Computed values

indium fluoride (space group P$\bar{3}$m1, No. 164), on the lattice of LuF3 by DFT-HSE06 → computed E$_g$^dir 5.708 eV; vs experimental value: unstrained InF3 (R-3c): band gap 8.2 eV
ordered AlAs$_{0.5}$Sb$_{0.5}$ (space group R3m, No. 160), -0.8% biaxial strain in the (0001) plane by DFT-PBE → computed E$_g$^dir 0.396 eV
fluorite-type tin dioxide (space group Fm$\bar{3}$m, No. 225) by MS2 → computed E$_g$^dir 1.980 eV; vs experimental value: SnO2 (tetragonal, P42/mnm): band gap 3.54 eV (300 K)
ordered Ga$_{0.5}$Al$_{0.5}$P$_{0.5}$As$_{0.5}$ (space group Pmm2, No. 25), +0.5% biaxial strain in the (001) plane by HSE03 → computed E$_g$^dir 1.949 eV
Sc$_2$InN$_3$ (space group I4/mmm, No. 139), -1.5% biaxial strain in the (001) plane by HSE03 → computed E$_g$^dir 1.409 eV
HfSi$_3$O$_8$ (space group C2, No. 5), on the lattice of GeSi3O8 by DFT-PBEsol → computed E$_g$^dir 5.284 eV
Ge$_2$Si (space group I$\bar{4}$m2, No. 119) by rev-vdW-DF2 → computed E$_g$^dir 0.562 eV
tetragonal lead titanate, +2% biaxial strain in the (001) plane, other dimensions held by DFT-r2SCAN → computed E$_g$^dir 3.353 eV
Sc5AlN6 (space group P31m), on the lattice of AlGa5N6 by AM05 → computed E$_g$^dir 3.018 eV
ordered ZnSe$_{0.5}$Te$_{0.5}$ (space group P3m1, No. 156) by PBE0 → computed E$_g$^dir 1.835 eV; vs experimental value: ZnSe0.5Te0.5 (alloy, F-43m): band gap 2.12 eV
rock-salt PbSe (space group Fm-3m) by DFT-PBE → computed E$_g$^dir 0.380 eV; vs experimental value: smallest direct gap 0.29 eV (rocksalt, 300 K)
In$_2$GeSiO$_7$ (space group Cm, No. 8), +1.5% uniaxial strain along [100], other dimensions held by PBE0@PBE → computed E$_g$^dir 4.889 eV
ordered SrZr$_{0.5}$Ti$_{0.5}$O$_3$ (space group Amm2, No. 38), at 8 GPa by DFT-PBEsol → computed E$_g$^dir 2.708 eV
silica (space group Ima2, No. 46), +1% biaxial strain in the (001) plane by HSEsol → computed E$_g$^dir 7.577 eV; vs experimental value: unstrained SiO2 (P42/mnm): optical gap 8.75 eV (single crystal, 290 K, optical absorption threshold)
ordered Hf$_{0.5}$Zr$_{0.5}$SiO$_4$ (space group I$\bar{4}$m2, No. 119) by HSE06@PBE → computed E$_g$^dir 7.383 eV
ordered Ge$_{0.75}$Si$_{0.25}$ (space group P3m1, No. 156) by DFT-HSE06 → computed E$_g$^dir 0.584 eV